Computed values

DFT-r2SCAN gives cubic intermetallic Co13Ni16 in I-43m, no. 217 an atomic volume of 10.8 Å^3/atom. r²SCAN+rVV10 predicts that monoclinic Sc3Se2Si in C2/c, no. 15 has an atomic volume of 20.3 Å^3/atom. DFT-PBEsol gives trigonal Hf11N12 (hafnium nitride) in P-3m1, no. 164 an atomic volume of 11.6 Å^3/atom. DFT-r2SCAN gives CdNiTi2O7 in Cmcm an atomic volume of 9.9 Å^3/atom. DFT-r2SCAN predicts that monoclinic InS6Sc8Se6 in C2/m, no. 12 has an atomic volume of 22.3 Å^3/atom. DFT-r2SCAN predicts that Al3SbTe6 in P-31c has an atomic volume of 44.1 Å^3/atom. DFT-HSE06 gives trigonal Sr2Bi3FeO12 (strontium bismuth iron oxide) in P-31m, no. 162 an atomic volume of 15.1 Å^3/atom. r²SCAN+rVV10 gives triclinic Cs8Pb7HgBr24 (cesium lead mercury bromide) in P-1, no. 2 an atomic volume of 38.5 Å^3/atom. DFT-r2SCAN predicts that tetragonal CdAl2SnAs4 (cadmium aluminum tin arsenide) in I-4, no. 82 has an atomic volume of 25.3 Å^3/atom. DFT-r2SCAN gives triclinic Hf3ZrO8 (hafnium zirconium oxide) in P1, no. 1 an atomic volume of 11.2 Å^3/atom. DFT-r2SCAN predicts that orthorhombic LaO3Ti in Pnma, no. 62 has an atomic volume of 12.4 Å^3/atom. As measured, LaO3Ti (Pnma) has a volume of 12.52 Å³/atom (diffraction). r²SCANh gives monoclinic VS (vanadium sulfide) in P21/m, no. 11 an atomic volume of 16.4 Å^3/atom. As measured, VS (P63/mmc) has a volume of 14.21 Å³/atom (diffraction). vdW-DF-cx gives trigonal BeF5Ge3N3 in P-31m, no. 162 an atomic volume of 13.7 Å^3/atom. DFT-r2SCAN predicts that tetragonal intermetallic Ru2Al3 in I4/mmm, no. 139 has an atomic volume of 13.5 Å^3/atom. r²SCAN+rVV10 gives orthorhombic Cu2NS4 in Pca21, no. 29 an atomic volume of 16.8 Å^3/atom. DFT-PBEsol gives hexagonal Cu5Zr12N18 (copper zirconium nitride) in P-62m, no. 189 an atomic volume of 13.3 Å^3/atom. DFT-r2SCAN gives triclinic I19IrLi2O14Y14 in P-1, no. 2 an atomic volume of 26.3 Å^3/atom. DFT-r2SCAN predicts that orthorhombic Pt2CuSi (platinum copper silicide) in Pnma, no. 62 has an atomic volume of 14.2 Å^3/atom. DFT-r2SCAN gives bridgmanite (MgSiO3) in Pnma an atomic volume of 8.1 Å^3/atom. In the lab, it shows a volume of 8.13 Å³/atom (diffraction). HSE06+D3 gives orthorhombic ClF2Sc in Cmcm, no. 63 an atomic volume of 17.0 Å^3/atom. DFT-PBEsol gives Zr7N8 in Fm-3m an atomic volume of 12.4 Å^3/atom. DFT-HSE06 predicts that triclinic Al7InMn3SrTe16 in P1, no. 1 has an atomic volume of 33.6 Å^3/atom. DFT-r2SCAN predicts that Fe2RhPt2Al in P2/m has an atomic volume of 13.8 Å^3/atom. DFT-HSE06 predicts that triclinic Al5GaIn5S17ScTe in P1, no. 1 has an atomic volume of 24.6 Å^3/atom.